Simulation summary

DFT-r2SCAN gives Na2AuBi2 in C2/m a net spin moment of 0.0 μB per atom. DFT-PBEsol gives CuTi4Se8 in P-3m1 a net spin moment of 0.0 μB per atom. r²SCAN+U predicts that LiMo3O(PO4)3 in P21/m has a net spin moment of 0.1 μB per atom. DFT-r2SCAN gives Ti5Fe3 in Immm a net spin moment of 0.0 μB per atom. SCAN gives Ba2MgTe3 in Pnma a net spin moment of 0.0 μB per atom. DFT-r2SCAN gives ScFeCo2 in R-3m a net spin moment of 1.2 μB per atom. In experiments on MnPtGa (P63/mmc), the saturation moment per atom is 1.05 μB (Ni2In type, powder, magnetometry). DFT-r2SCAN predicts that hexagonal MnPtGa has a net spin moment of 1.4 μB per atom. DFT-r2SCAN predicts that Ga2SiTe in I-42d has a net spin moment of 0.0 μB per atom.